Simulation summary

nichromite (nickel chromite); optB88-vdW; electronic DOS in a window of about ±0.4 eV centered on the Fermi energy: 0.502 states/eV per atom; DOS spin polarization near E_F: 98.92 %; maximum local spin moment: 2.623 μ_B; vs experiment: NiCr2O4 (Fddd): ordered moment 1.83 μB (for Ni, 2 K, neutron powder diffraction)
FeS8V4 (F-43m); WC (remark: doubtful: it includes the strain energy of another functional's geometry); ΔH_f: -1.0 eV/atom
O5PW (Pnma), biaxially strained by +0.5% in the (001) plane; PET-OMAD-S (machine-learned potential); V/N: 14 A^3/atom; vs experiment: unstrained O5PW (Pna21): volume 13.67 Å³/atom (diffraction)
MoNiSi4Ti2 (Pm); DFT-PBEsol; shortest Ti–neighbor distance in the first coordination shell: 2.502 Å; largest Ti–ligand distance in the first coordination shell: 2.795 Å
rock-salt GaN (Fm-3m); DFT-PBE; ΔE relative to the WZ phase: 477.4 meV atom⁻¹
GeSnV (Fdd2); DFT-r2SCAN (remark: doubtful: it includes the strain energy of another functional's geometry); ΔH_f: 0.1 eV/atom
C4HfMoTa2 (Pmm2); PET-OMAD-S (machine-learned potential); bulk elastic modulus: 288 GPa
Te (Pm-3m); DFT-PBEsol; Fermi-level density of states: 0.537 states/eV per atom; Fermi velocity averaged over the Fermi surface: 16.27 10⁵ m/s
Ti2N2O (I4/mmm); DFT-PBEsol (remark: doubtful); hole effective mass (harmonic mean over directions): 0.509 m₀
Al9NbZr2 (C2/m); DFT-r2SCAN; average distance from the Zr site to its 12 nearest neighbors: 2.894 Å
LaNi3Pb2 (P6/mmm); DFT-PBEsol; electronic DOS in a window of about ±0.2 eV centered on the Fermi energy: 1.123 states/eV per atom
Pt3S3SeTe2, 2D form, +1% in-plane biaxial strain; r²SCAN+rVV10 (remark: doubtful); electron affinity (EA): 4.0 eV
AgGaS2 (silver thiogallate) (P3m1); r²SCAN+D3(BJ); V/N: 22 A^3/atom; vs experiment: AgGaS2 (I-42d): volume 21.30 Å³/atom (diffraction)
gamma-potassium nitrate, +2% uniaxial strain parallel to [1-100]; HSE06@PBE; calculated bandgap energy: 5.1 eV
Ag2AuSn (P3m1); PET-OMat-S (machine-learned potential); elastic constant C11: 78.62 GPa; elastic constant C12: 77.21 GPa; elastic constant C13: 61.41 GPa; elastic constant C33: 128.4 GPa; elastic constant C44: 7.14 GPa
Fe3Li4MoP4 (Amm2), biaxially strained by -3% in the (100) plane; SevenNet-l3i5 (machine-learned potential); V/N: 14 A^3/atom